First-principles data

Experimentally, Sr2TiO4 (I4/mmm) has a volume of 13.58 Å³/atom (diffraction). We ran WC on layered perovskite Sr2TiO4 and found that its V/N is 13 Å³ per atom.
Experimentally, CdSe (P63mc) has a volume of 28.05 Å³/atom (diffraction). We ran MACE-MPA-0 (machine-learned potential) on zinc-blende CdSe (F-43m) and found that its V/N is 30 Å³ per atom.
Experimentally, CuBr (F-43m) at ambient pressure has a volume of 23.03 Å³/atom (diffraction). When gamma-CuBr (F-43m, #216) (at 1.5 GPa) is calculated with PBE, the V/N is 23 Å³ per atom.
When NaSbSe2 (R-3m, #166) is calculated with PET-OMAD-S (machine-learned potential), the V/N is 25 Å³ per atom.
We ran PBEsol on LiTlSe2 (I-42d, #122) and found that its V/N is 27 Å³ per atom.
When TaHfC2 (R-3m, #166) is calculated with PET-OMAD-S (machine-learned potential), the V/N is 12 Å³ per atom.
In the lab, LiNbO2 (P63/mmc) at ambient pressure shows a volume of 9.66 Å³/atom (diffraction). We ran PBEsol on lithium niobite (LiNbO2) (at 8 GPa) and found that its V/N is 9 Å³ per atom.
When ordered Ga0.5In0.5P (P3m1, #156) is calculated with GFN1-xTB (tight binding), the V/N is 24 Å³ per atom.
When Ge (Fd-3m) at ambient pressure is measured, the volume is 22.63 Å³/atom (diffraction). When diamond-cubic Ge (Fd-3m) (at 1.5 GPa) is calculated with PBE, the V/N is 23 Å³ per atom.
When VZrCSi (P4/mmm, #123) is calculated with PBEsol, the V/N is 14 Å³ per atom.
Experimentally, unstrained GaP (F-43m) has a volume of 20.24 Å³/atom (diffraction). We ran LDA on zinc-blende GaP (F-43m) (-1% biaxial strain in the (001) plane) and found that its V/N is 20 Å³ per atom.
When MAX-phase Ta2GaC is calculated with PBE, the V/N is 14 Å³ per atom.